Simulation summary

Within PBEsol, Ga$_6$N$_5$P in P31m is found to have a mean electron mass of 0.15 m_e.
Within r2SCAN+D3(BJ), tetragonal CHN is found to have a lowest optical phonon at the zone centre (negative if imaginary) of 217.1 cm⁻¹.
As measured, Ru (P63/mmc) has a density of 12.2 g/cm³ (at STP). Within r2SCAN, Ru in Fmm2 is found to have a density of 12.25 g/cm³, a mean distance to the nearest neighbour of 2.589 Å, a lattice constant a of 2.706 Å, a lattice constant b of 13.02 Å, a lattice constant c of 4.668 Å and a shortest distance from Ru to another atom of 2.589 Å.
Sc$_2$InO in R$\bar{3}$m was studied in r2SCAN+D3(BJ)-ATM, where its volume equals 16.6 Å³/atom.
BaCu2 in P6/mmm was studied in r2SCAN+SOC, where its volume equals 24.6 Å³/atom.
Within GFN1-xTB (tight binding), Al4NPAs2 in P-42m (+2% biaxial strain in the (001) plane) is found to have an energy relative to the unstrained cell of 4.367 meV/atom and a mean in-plane stress, positive in tension of 1.789 GPa.
La$_2$AsBi in R$\bar{3}$m was studied in optB88-vdW, where its energy of formation equals -1.34 eV/atom.
Al$_6$Si$_5$ in R$\bar{3}$c was studied in PBEsol (remark: without LO-TO splitting), where its top optical phonon equals 433 cm-1.
Measurements on unstrained HgS (F-43m) find a volume of 25.05 Å³/atom (diffraction). Within HSE06, zinc blende HgS (uniaxial strain ∥ [001]: +1%) is found to have a volume of 26.1 Å³/atom.
Within HISS, Heusler TiCu$_2$Al (+2% equibiaxial strain in (110), other strain components zero) is found to have a lowest optical phonon at the zone centre (negative if imaginary) of 132.8 cm⁻¹.
Within PET-OMat-S (machine-learned potential), Pb$_4$HgSTe$_4$ in R$\bar{3}$m is found to have a volume of 32.4 Å³/atom.
ScWN3 in Pmc21 was studied in r2SCAN, where its mean electron mass equals 0.60 m_e.
Within LDA, Ag2AlBSe4 in I-4 is found to have a mean electron mass of 0.13 m_e.
Na$_2$Au$_2$Ba$_2$TeSe$_3$ in P1 was studied in r2SCAN, where its volume equals 31.5 Å³/atom.
ZrMoN in P4/nmm (uniaxial strain ∥ [110]: -1%) was studied in r2SCAN, where its mean transverse strain equals 0.238 %.
Sc$_3$C in R$\bar{3}$c (same cell size and shape as Sc$_3$O) was studied in r2SCAN, where its mean distance to the nearest neighbour equals 2.258 Å and its mean distance from the C site to its 6 nearest neighbours equals 2.258 Å.